Calculations on trigonal InAlWO6 (P-31c) with LDA yield a computed band gap of 2.46 eV. Calculations on magnesium telluride (R3m) with r2SCAN yield a lowest optical phonon at the zone centre (negative if imaginary) of 37.72 cm⁻¹, a mean lattice thermal conductivity at 300 K of 14.64 W/(m K), a lattice thermal conductivity across the c axis at 300 K of 14.66 W/(m K), a lattice thermal conductivity along the c axis at 300 K of 14.58 W/(m K) and a mean lattice thermal conductivity at 300 K with a single isotope of each element of 15.49 W/(m K). Calculations on Ti$_{6}$WO$_{12}$ (R$\bar{3}$) with HSEsol yield a volume of 10.1 Å³/atom. With HSE06, we obtain for dinickel boride (I4/mcm) a lowest optical phonon at the zone centre (negative if imaginary) of 136.6 cm⁻¹. Calculations on Cs$_{2}$SbOF$_{5}$ (I4mm) with GW (G₀W₀@r2SCAN) yield a computed smallest direct gap of 6.896 eV. Calculations on WC-type ZrSe (P$\bar{6}$m2) with r2SCAN yield a volume of 20.1 Å³/atom. Calculations on Ca3Sn2Cu2As4 (P-3m1) with SCAN yield a density of states within about 0.4 eV of the Fermi level of 0.101 states/eV per atom. Calculations on ordered Mg$_{0.75}$Zn$_{0.25}$O (Cmmm) with PET-MAD-S 1.6 (machine-learned potential) yield a volume of 9.4 Å³/atom. With MACE-MPA-0 (machine-learned potential), we obtain for ordered CsYS$_{1.5}$Te$_{0.5}$ (P3m1) (-3% equibiaxial strain in (0001)) an energy relative to the unstrained cell of 13.95 meV/atom and a mean in-plane stress, positive in tension of -2.436 GPa. With PBEsol+DMFT, we obtain for Bi$_{3}$FeO (Pm$\bar{3}$m) (in the Bi$_{3}$GaO lattice) a largest lasting moment of a d shell in the paramagnet of 2.855 μB and a largest instantaneous moment of a d shell of 2.922 μB. Calculations on Sr2ScNbO6 (C2/m) (+2.4% shear strain between [001] and [010]) with r2SCAN yield an energy relative to the unstrained cell of 0.917 meV/atom and a shear stress of 1.087 GPa. Calculations on VPdNi$_{2}$Ge$_{2}$ (P4mm) with HISS yield a volume of 13.1 Å³/atom. Calculations on ordered ZrSi$_{0.5}$Ge$_{0.5}$O$_{4}$ (I$\bar{4}$m2) (-1% equibiaxial strain in (110)) with r2SCAN yield a lattice constant a of 6.681 Å, a lattice constant c of 6.067 Å, a density of 5.044 g/cm³, a mean distance to the nearest neighbour of 1.754 Å, a shortest distance from Zr to its first shell of neighbours of 2.105 Å and a longest distance from Zr to its first shell of neighbours of 2.308 Å. With rSCAN, we obtain for NbAuAl (I4mm) a density of states within about 0.2 eV of the Fermi level of 0.552 states/eV per atom and a mean Fermi velocity of 3.943 10⁵ m/s. Calculations on HfV$_{2}$S$_{4}$Se$_{2}$ (P$\bar{3}$m1) with vdW-DF yield an energy of formation of -1.26 eV/atom. Calculations on LaYO$_{2}$H$_{2}$ (P$\bar{4}$m2) (m/n superlattice, m = 1, n = 1) with r2SCAN yield a volume of 13.7 Å³/atom. With r2SCAN+D3(BJ)+SOC, we obtain for TiPdGe (P6$_{3}$/mmc) an energy of formation of -0.65 eV/atom. Calculations on Ga2Al3As3Sb2 (Imm2) with MACE-MPA-0+D3(BJ) (machine-learned potential) yield an elastic Debye temperature of 284.0 K. Calculations on Zr3Se5Te (P3m1) with BEEF-vdW yield a density of states within about 0.2 eV of the Fermi level of 0.196 states/eV per atom. With TPSSh, we obtain for SiC$_{2}$N$_{4}$ (Pn$\bar{3}$m) a computed smallest direct gap of 5.265 eV. With WC, we obtain for V2Fe3Al (P4/mmm) a computed band gap of 0.00 eV. With PBEsol, we obtain for CoBiS (Pmn21) a volume of 17.6 Å³/atom. With r2SCAN, we obtain for ordered Sr$_{2.5}$Ca$_{0.5}$MgAg$_{2}$ (I4/mmm) (in the BaSr$_{5}$Mg$_{2}$Ag$_{4}$ lattice) (remark: without LO-TO splitting) a top optical phonon of 158 cm-1. With HISS, we obtain for Zr2SnS2Se4 (P3m1) a computed band gap of 1.22 eV. With r2SCAN+D3(BJ), we obtain for Cd$_{6}$HfO$_{8}$ (Fm$\bar{3}$m) a computed band gap of 0.77 eV. As measured, MgZnO2 (alloy, P63mc) has a band gap of 4.5 eV (film). With LDA, we obtain for MgZnO2 (P3m1) (+2% biaxial strain in the (0001) plane, other dimensions held) a computed smallest direct gap of 1.522 eV. Calculations on Hf$_{2}$PTe$_{2}$ (R$\bar{3}$m) (in the Hf$_{2}$PSe$_{2}$ lattice) with optB88-vdW yield a lowest optical phonon at the zone centre (negative if imaginary) of 79.89 cm⁻¹. With HSE06, we obtain for ordered NbAs$_{0.5}$P$_{0.5}$ (Pmc2$_{1}$) a computed band gap of 0.00 eV. With HSE06, we obtain for ScCu$_{5}$ (F$\bar{4}$3m) a lowest optical phonon at the zone centre (negative if imaginary) of 84.70 cm⁻¹. With PBEsol+DMFT, we obtain for Pd$_{4}$Ni (I4/mmm) (uniaxial strain ε = +2% along [110]) a computed band gap of 0.00 eV. With r2SCAN, we obtain for SrCuAg (P-6m2) (remark: doubtful) a mean Fermi velocity of 6.980 10⁵ m/s. Calculations on Bi$_{4}$TeSO$_{12}$ (C222) with r2SCAN+D3(BJ)-ATM (remark: doubtful: the cell and its end members may not have kept one structure) yield an energy of mixing from Bi2TeO6 and Bi2SO6 in the Ccce structure of 25.44 meV/atom.